First-principles data

Q: What does r²SCAN give for tetragonal B2NSb (I-42d, No. 122)?
A: The volume per atom is 11.0 Å³/atom.

Task: estimate the r²SCAN result for Ru5Pt3 (Amm2).
Answer: volume per atom 14.2 Å³/atom

Q: What does WC give for tetragonal intermetallic Y3Rh2Ag (P4/mmm, No. 123) (ε_biax = +0.75% in the (001) plane)?
A: The volume per atom is 20.7 Å³/atom.

Q: What does LDA give for cubic ordered Cs0.5K0.5Br (Fm-3m, No. 225)?
A: The volume per atom is 32.1 Å³/atom.

Task: estimate the PET-OMAD-S (machine-learned potential) result for tetragonal intermetallic RhCu2Al (P4/mmm, No. 123).
Answer: volume per atom 12.4 Å³/atom

Q: What does HSE give for monoclinic Al4BAs3Sb2 (Cm, No. 8)?
A: The volume per atom is 23.1 Å³/atom.

Task: estimate the r²SCAN result for tetragonal intermetallic RuIrGa2 (P4/mmm, No. 123).
Answer: volume per atom 13.6 Å³/atom

Task: estimate the GGA-PBEsol result for MnIr2 (Cmmm).
Answer: volume per atom 13.2 Å³/atom

Task: estimate the HSE result for cubic intermetallic RhSn2 (Fm-3m, No. 225).
Answer: volume per atom 21.0 Å³/atom
In the lab, RhSn2 (I4/mcm) shows a volume of 19.25 Å³/atom (diffraction).

Task: estimate the r²SCAN result for tetragonal ordered SnS0.75Se0.25 (I4/mmm, No. 139).
Answer: volume per atom 25.3 Å³/atom

Task: estimate the SG4 result for orthorhombic As2GeO5 (Cmc21, No. 36).
Answer: volume per atom 14.3 Å³/atom

Q: What does r2SCANh give for tetragonal Au2ZnGeS4 (I-42m, No. 121)?
A: The volume per atom is 21.1 Å³/atom.

Task: estimate the r2SCAN+SOC result for trigonal TlGeP (P3m1, No. 156).
Answer: volume per atom 25.8 Å³/atom

Q: What does SevenNet-l3i5 (machine-learned potential) give for monoclinic ordered RbGaSe0.5Te1.5 (C2, No. 5)?
A: The volume per atom is 37.6 Å³/atom.

Q: What does r2SCAN+SOC give for tetragonal zirconium zinc germanide ZrZn2Ge (P4/mmm, No. 123)?
A: The volume per atom is 16.4 Å³/atom.

Q: What does LDA give for HgZn4Te5 (I-4m2)?
A: The volume per atom is 28.6 Å³/atom.

Q: What does LDA give for rhombohedral vanadium molybdenum chromium oxide VMo2CrO6 (R3, No. 146) (at 8 gigapascals)?
A: The volume per atom is 9.2 Å³/atom.

Q: What does r2SCAN+rVV10 give for cubic scandium niobium oxide Sc3NbO (Pm-3m, No. 221)?
A: The volume per atom is 17.2 Å³/atom.

Q: What does r²SCAN give for tetragonal CuGaSe2 (copper gallium selenide) (P-4m2, No. 115)?
A: The volume per atom is 21.8 Å³/atom.
In the lab, CuGaSe2 (I-42d) shows a volume of 21.76 Å³/atom (293 K, diffraction).

Q: What does WC give for cubic intermetallic MoCd4 (Im-3m, No. 229)?
A: The volume per atom is 25.7 Å³/atom.

Task: estimate the AM05 result for BaLaNi2Bi2 (P-3m1).
Answer: volume per atom 26.3 Å³/atom

Q: What does GGA-PBEsol give for tetragonal MgBeSi2As4 (I-4, No. 82)?
A: The volume per atom is 21.1 Å³/atom.

Q: What does r2SCAN+D4 give for orthorhombic RbCN (Pmmn, No. 59)?
A: The volume per atom is 26.2 Å³/atom.

Q: What does r2SCAN+SOC give for triclinic TlTeS (P1, No. 1) (ε_biax = +2.25% in the (001) plane)?
A: The volume per atom is 32.4 Å³/atom.